Q: What does rev-vdW-DF2 give for Mo2NbS8Ta in Imm2, #44 (+2% isotropic strain within the (010) plane)?
A: The volume is 19 Å³ per atom.

Q: What does HSE06@PBE give for Cd2MgO4Zn in P3m1, #156 (-1.5% isotropic strain within the (11-20) plane)?
A: The theoretical min. direct gap is 1.768 eV.

Q: What does DFT (PBE) give for Cu4GeIn in P-6m2, #187?
A: The lattice parameter a is 4.369 angstrom, the lattice parameter c is 5.379 angstrom, the mass density is 8.246 g cm⁻³ and the average nearest-neighbor distance is 2.567 angstrom.

Task: estimate the GW (G0W0 from PBE) result for cubic hafnium dioxide in Fm-3m, #225.
Answer: theoretical electronic band gap 5.3 eV
When HfO2 (P21/c) is measured, the band gap is 5.9 eV.

Task: estimate the r2SCAN meta-GGA result for In6PAs4Sb in Pm (+2% biaxial strain in the (001) plane).
Answer: E(ε) − E(0) 8.187 meV per atom and average in-plane normal stress (+ tensile, − compressive) 2.189 GPa

Q: What does DFT (PBEsol) give for α-quartz germanium oxide?
A: The lattice parameter a is 4.988 angstrom, the lattice parameter c is 5.692 angstrom and the mass density is 4.251 g cm⁻³.
Experiment gives it a = 4.982, c = 5.659 Å (hexagonal) and a density of 4.23 g/cm³ (hexagonal, 298 K).

Task: estimate the r2SCAN meta-GGA result for Al2CoNi in P21, #4.
Answer: volume 12 Å³ per atom

Task: estimate the DFT (PBEsol) result for AgCl2Rb in P4/mmm, #123.
Answer: mass density 4.057 g cm⁻³, average nearest-neighbor distance 2.986 angstrom, lattice parameter a 4.256 angstrom, lattice parameter c 5.971 angstrom and average distance from the Rb site to its 6 nearest neighbors 3.001 angstrom